{"formula": "Si₃GeC₂", "sg": "#9", "case": "(010) face, thickness t = 5.0 Å", "xc": "rSCAN", "remark": "doubtful: it includes the strain energy of another functional's geometry", "surface energy per unit area [J/m²]": 1.53}
{"formula": "stishovite (SiO2)", "sg": "P42/mnm", "case": "(100) surface, 12.6 Å film", "xc": "r²SCAN", "calculated smallest direct gap [eV]": 5.567, "experimental value": "bulk SiO2 (P42/mnm): optical gap 8.75 eV (single crystal, 290 K, optical absorption threshold)"}
{"formula": "CdI2-type HfS₂", "case": "neutral Hf self-interstitial (Hfᵢ), biaxially strained by -3% in the (0001) plane, supercell of 27 atoms, hafnium-rich", "xc": "DFT-LDA", "remark": "doubtful: it includes the strain energy of another functional's geometry", "E_form [eV]": -2.10}
{"formula": "TaWO₄", "sg": "#65", "xc": "DFT-LDA", "remark": "doubtful: it includes the strain energy of another functional's geometry", "enthalpy of formation [eV per atom]": -2.60}
{"formula": "Ge₅Sn", "sg": "#119", "case": "(100) face, H-terminated 4.1 Å slab", "xc": "GGA-PBEsol", "slab thickness between the outermost non-H nuclei [Å]": 2.103, "minimum pair distance r_min (H atoms omitted) [Å]": 2.425}
{"formula": "Ta₂O₅", "sg": "#55", "case": "neutral vacancy on the O sublattice (V_{O}) (site 2 of 3), O-rich environment, 28 atoms per supercell", "xc": "SCAN", "remark": "doubtful: it includes the strain energy of another functional's geometry", "E_form [eV]": 6.47}
{"formula": "Ga3AlO6", "sg": "R3", "case": "neutral Ga vacancy (site 3 of 3), 40-atom cell", "xc": "GGA-PBEsol", "M_tot per cell [μB]": 3, "largest atomic spin magnetic moment [μB]": 0.373}
{"formula": "HfTiSi₂", "sg": "#26", "case": "(010) face, thickness t = 10.3 Å", "xc": "DFT-LDA", "remark": "doubtful: it includes the strain energy of another functional's geometry", "surface energy per unit area [J/m²]": 2.76}